Calculated properties

With LDA, we obtain for rock-salt aluminum arsenide a bulk modulus of 92 GPa. When AlAs (F-43m) is measured, the bulk modulus is 78.1 GPa.
With PBE, we obtain for TaNb (Pm-3m) a bulk modulus of 179 GPa.
Calculations on PdPtSi (Pm) with PET-OMat-S (machine-learned potential) yield a bulk modulus of 186 GPa.
With PBEsol, we obtain for Mg3Zn2CdTe6 (P31m) a bulk modulus of 41 GPa.
Calculations on Lu3YO6 (Pm) with PBEsol yield a bulk modulus of 159 GPa.
With PBEsol, we obtain for Zn3SiGe2N6 (C2/m) a bulk modulus of 225 GPa.
With PBEsol, we obtain for CdMg3S2Se2 (Cmm2) a bulk modulus of 54 GPa.
With PET-OMat-S (machine-learned potential), we obtain for TiNb2Al8 (C2/m) a bulk modulus of 118 GPa.
Calculations on ScIn2Cu3O6 (C2/m) with MACE-MPA-0+D3(BJ) (machine-learned potential) yield a bulk modulus of 127 GPa.
With MACE-MPA-0 (machine-learned potential), we obtain for InGaScAlO6 (R3) a bulk modulus of 185 GPa.
With PET-OMat-S (machine-learned potential), we obtain for AlInN2 (P-4m2) a bulk modulus of 152 GPa.
With PET-MAD-S 1.6 (machine-learned potential), we obtain for YB2C2 (P4/mbm) a bulk modulus of 178 GPa. Experiment gives it a bulk modulus of 116 GPa (polycrystal).
With PBEsol, we obtain for BeZnGe2As2P2 (C2) a bulk modulus of 80 GPa.
Calculations on TiBi2AlO6 (R-3) with MACE-MPA-0 (machine-learned potential) (remark: doubtful: the cell is unstable against strain in DFT) yield a bulk modulus of 123 GPa.
Calculations on Hf3Si3N8 (R3) with PET-OMat-S (machine-learned potential) yield a bulk modulus of 161 GPa.
Calculations on CoCuAl (F-43m) with PET-OMat-S (machine-learned potential) yield a bulk modulus of 120 GPa.